First-principles data

We ran r2SCAN meta-GGA on CaO6Y2Zr (P2_1) and found that its ΔHf is -3.69 eV atom⁻¹.

When F3Y (Cmcm) is calculated with r2SCAN meta-GGA, the ΔHf is -4.46 eV atom⁻¹. As measured, F3Y (Pnma) has a formation enthalpy of -1718 kJ/mol, or -4.452 eV per atom (at 298 K).

When TiVF6 (P312) is calculated with r2SCAN+U fit to orders, the magnon bandwidth from energy mapping is 26 meV, the Weiss temperature θ from a fit to spin-configuration energies is 112 K and the magnon stiffness by total-energy mapping analysis is 111 meV Å².

When NaPd4Si4 (I422) is calculated with the RPA on formation and cohesion (on PBEsol's orbitals), the cohesive energy E_coh from ACFDT-RPA is 4.11 eV atom⁻¹ and the formation energy in the random phase approximation is -0.49 eV atom⁻¹.

When 6R-I2Pb is calculated with HSE06 hybrid DFT, the calculated bandgap is 2.95 eV. Experiment gives I2Pb (P-3m1) a band gap of 2.32 eV (298 K, direct).

When Mo3Si2 (P4/mbm) (no spin) is calculated with DFT (PBE), the D_calc is 7.91 g/cc, the cohesive energy Ec is 5.87 eV atom⁻¹ and the N(EF) is 0.65 per eV per atom. In the lab, Mo3Si2 (tetragonal, I4/mcm) shows a density of 8.08 g/cm³ (theoretical density).

We ran r2SCAN+U on FeHg2O6W (P-1) and found that its ΔHf is -1.40 eV atom⁻¹.

When Ca2Co2O5 (Ima2) is calculated with r2SCAN+U, the D_calc is 4.32 g/cc and the N(EF) is 0.09 per eV per atom.

We ran HSEsol on CdZnS2 (I-42d) and found that its calculated bandgap is 2.54 eV.

When AgI6MoRb2 (Fm-3m) is calculated with HSE06 hybrid DFT, the ΔHf is -0.85 eV atom⁻¹.

We ran r2SCAN meta-GGA on BN (P-6m2) and found that its ΔHf is -1.17 eV atom⁻¹. In experiments on BN (hexagonal, P63/mmc), the formation enthalpy is -252.5 kJ/mol, or -1.308 eV/atom (298 K).

When AlLuZn (P6_3mc) is calculated with r2SCAN meta-GGA, the incompressibility is 82 GPa.

We ran the Wannier-Mott model (on r2SCAN's masses and permittivity) on BeGa2S4 (I-4) (remark: by the Wannier-Mott model) and found that its calculated excitonic binding energy entering the optical bandgap is 0.09 eV.

We ran r2SCAN+rVV10 with independent particles and HSE06's gap, at 589 nm on RbTlSbF5 (Cm) (gap: HSE06, wavelength: 589, thickness: 500) and found that its refractive index n at 589 nm (below the direct band gap) is 1.76 and its birefringence Δn at 589 nm for a photon energy below the direct gap is 0.052.

When beta-HNiO2 is calculated with r2SCAN+U, the site magnetic moment (max.) is 1.68 Bohr magnetons, the volume magnetization μ0M is 0.00 T and the energy change from FM to the most stable non-FM ordering is -3 meV per magnetic atom.

We ran DD-r2SCANH on BeB2O4 (I-4) and found that its lowest direct band-to-band transition energy minus band gap in DD-r2SCANH is 0.21 eV.

We ran r2SCAN meta-GGA on Al4LaPd (Pmma) and found that its ΔHf is -0.57 eV atom⁻¹.

We ran r2SCAN meta-GGA on AlF6Y (Fm-3m) and found that its shear modulus of elasticity is 43.8 GPa and its Young modulus is 115 GPa.

When Br6MgPbRb2 (C2/m) is calculated with HSE06 hybrid DFT, the calculated smallest direct band-gap energy Eg,dir is 4.18 eV.

When Eu2LiN (P-3m1) is calculated with r2SCAN meta-GGA, the site magnetic moment (max.) is 6.65 Bohr magnetons, the volume magnetization μ0M is 0.00 T, the magnitude of the spin polarization at the Fermi level is 0.0 % and the energy change from FM to the most stable non-FM ordering is -9 meV per magnetic atom.

We ran DFT (PBE) on Ni6Fe3Se4S4 (R3m) and found that its atomic volume is 15.3 Å3/atom.

When RbS3Ta (P6_3mc) is calculated with HSE06 hybrid DFT, the calculated smallest direct band-gap energy Eg,dir is 0.81 eV.

We ran r2SCAN meta-GGA on CuInMnNi (F-43m) and found that its site magnetic moment (max.) is 3.91 Bohr magnetons, its volume magnetization μ0M is 0.88 T, its magnitude of the spin polarization at the Fermi level is 21 % and its energy change from FM to the most stable non-FM ordering is 64 meV per magnetic atom.

When AgC6LiMg2 (P-1) is calculated with r2SCAN meta-GGA, the atomic volume is 15.3 Å3/atom.

We ran r2SCAN meta-GGA on Er2Rh3Ga (R-3m) (element: H) and found that its average binding energy per inserted H atom is 0.27 eV.

We ran r2SCAN+U on F2Mn (Pa-3) and found that its D_calc is 4.28 g/cc and its formation energy with respect to competing phases is 9 meV per atom. Experiment gives F2Mn (tetragonal, P42/mnm) a density of 3980 kg/m³, or 3.98 g/cm³ (298 K).

We ran r2SCAN meta-GGA on NbBe2H9 (P1) and found that its net spin moment is 0.00 Bohr magnetons per atom.

When AsO3Sb (P2_1/c) is calculated with HSE06 hybrid DFT, the calculated smallest direct band-gap energy Eg,dir is 4.71 eV.

When LiCu2PS4 (I-42m) is calculated with r2SCAN meta-GGA, the ΔHf is -0.61 eV atom⁻¹.

When AlF4Tl (I4/mcm) is calculated with r2SCAN meta-GGA, the net spin moment is 0.00 Bohr magnetons per atom.

We ran r2SCAN meta-GGA on GeIrLi2O6 (R3) and found that its ΔHf is -1.51 eV atom⁻¹.

We ran r2SCAN meta-GGA on BMo4P3 (Cmcm) and found that its atomic volume is 13.4 Å3/atom.